DFT results

With r2SCAN+U, we obtain for CoMn2O3 [Cmc21] a largest local moment of 4.01 μ_B, a μ0M of 0.00 T and a FM stabilisation energy against the most favourable competing order of -121.1 meV per magnetic atom.

With HSE06, we obtain for molybdenum(III) oxide (Mo2O3) [P-31c] (temperature: 300) (remark: without scattering by spins, k-mesh untested) a lattice thermal conductivity along the most conductive direction at 300 K from the Boltzmann transport equation with HSE06 of 13.34 W/m-K, a HSE06-BTE average κ_lat at 300 K with no isotope scattering of 6.93 W/m-K, a lattice contribution to the a-axis thermal conductivity at 300 K (HSE06 + BTE) of 3.49 W/m-K, a lattice thermal conductivity along the b axis at 300 K from the Boltzmann transport equation with HSE06 of 3.49 W/m-K and a BTE-predicted c-direction phonon thermal conductivity κph at 300 K in HSE06 of 13.34 W/m-K.

Calculations on cesium iodide (CsI) [Fm-3m] with r2SCAN yield a cell volume per atom of 59.0 Å^3/atom. Experiment gives CsI (Pm-3m) a volume of 47.62 Å³/atom (diffraction).

Calculations on the (10-12) surface of CsAu4 [P-6m2] with r2SCAN+rVV10 (remark: perhaps lowered by a distortion) yield a surface energy per unit area of 0.50 J/m2.

With r2SCAN, we obtain for ordered LiTa0.5Nb0.5O2 [P-6m2] a mass per unit volume of 7.69 g/cc, a signed distance to the hull of all other phases (positive above) of 0 meV/atom and a cohesive energy per atom of 6.19 eV atom⁻¹.

With r2SCAN+rVV10, we obtain for AgBi3 [R-3m] a cell volume per atom of 29.2 Å^3/atom.

With r2SCAN+U, we obtain for Cu2GaAlO4 [P-3m1] a cell volume per atom of 10.4 Å^3/atom.

Calculations on BaGeSi [I4_1md] with r2SCAN yield a heat of formation of -0.47 eV atom⁻¹.